Calculated properties

CuScTeS (space group No. 156) by HSE06 hybrid DFT → calculated VBM–CBM gap 1.16 eV
Ti4C3N (space group No. 166) by r2SCAN meta-GGA → calculated VBM–CBM gap 0.00 eV
YGe3 (space group No. 51) by r2SCAN meta-GGA → calculated VBM–CBM gap 0.00 eV
Cs2HgIBr3 (space group P21/m) by HSEsol → calculated VBM–CBM gap 3.54 eV
BTe (space group P63/mmc) by HSE06 hybrid DFT → calculated VBM–CBM gap 1.54 eV
Cu3SnP7 (space group P21/m) by HSE06 hybrid DFT → calculated VBM–CBM gap 1.15 eV
AgInTe2 (space group I-42d) by r2SCAN meta-GGA → calculated VBM–CBM gap 0.54 eV; vs measured: band gap 1.0 eV (approximate)
BiAl(BO3)2 (space group No. 148) by DD-r2SCANH with spin-orbit coupling → calculated VBM–CBM gap 5.53 eV
pyrite RuS2 by HSE06+D3 → calculated VBM–CBM gap 1.88 eV; vs measured: band gap 1.22 eV (single crystal, optical absorption)
Y16CuW7O48 (space group No. 1) by HSE06 hybrid DFT → calculated VBM–CBM gap 1.98 eV
Er2CdS4 (space group No. 227) by HSE06 hybrid DFT (remark: 4f levels left out) → calculated VBM–CBM gap 2.09 eV; vs measured: band gap 1.8 eV (spinel)
cubic ThTaN3 by r2SCAN+rVV10 → calculated VBM–CBM gap 0.37 eV
MgHg2Te3 (space group No. 9) by HSE06+D3 → calculated VBM–CBM gap 1.19 eV
MgHg4Te5 (space group I-4) by HSE06 hybrid DFT → calculated VBM–CBM gap 0.58 eV
Cs2Te (space group No. 62) by HSE06 hybrid DFT → calculated VBM–CBM gap 2.65 eV; vs measured: band gap 3.3 eV
Ti2AlC MAX phase (space group No. 194) by HSE06 hybrid DFT → calculated VBM–CBM gap 0.00 eV; vs measured: band gap 0 eV (MAX phase, a metal, no gap)
TiNF (space group No. 59) by HSE06 hybrid DFT → calculated VBM–CBM gap 1.74 eV
CaY2BeO5 (space group P21/c) by DD-r2SCANH with spin-orbit coupling → calculated VBM–CBM gap 6.10 eV
Y3InO6 (space group No. 148) by HSE06 hybrid DFT → calculated VBM–CBM gap 5.25 eV; vs measured: Y1.5In0.5O3 (alloy, Ia-3): band gap 4.7 eV (film, UV-vis transmission)
Lu12FeTa3O28 (space group No. 5) by HSE06 hybrid DFT → calculated VBM–CBM gap 1.99 eV
anti-Ruddlesden–Popper Ba4As2O (space group No. 139) by HSE06 hybrid DFT → calculated VBM–CBM gap 1.23 eV
Ba2CdSe3 (space group Pnma) by HSE06 hybrid DFT → calculated VBM–CBM gap 2.58 eV
GeSe3 (space group No. 11) by r2SCAN+rVV10 → calculated VBM–CBM gap 0.19 eV; vs measured: GeSe3 (amorphous): optical gap 2.12 eV (film, evaporated, annealed at 250 C, Tauc plot)
NaSc3(H2PO3)6(HPO3)2 (space group No. 2) by r2SCAN meta-GGA → calculated VBM–CBM gap 5.74 eV